DFT (PBEsol) predicts that Sr$_2$ZnTeO$_6$ [C2/m, No. 12] has a crystal density of 6.133 g/cc, a ⟨d$_{NN}$⟩ of 2.066 angstrom, an a of 9.704 angstrom, a b-axis lattice constant of 5.605 angstrom, a c lattice constant of 5.681 angstrom and an angle β between the conventional lattice vectors a and c of 125.6 deg. In the lab, it shows b = 5.62 Å (room-temperature powder XRD, on the paper's own axes).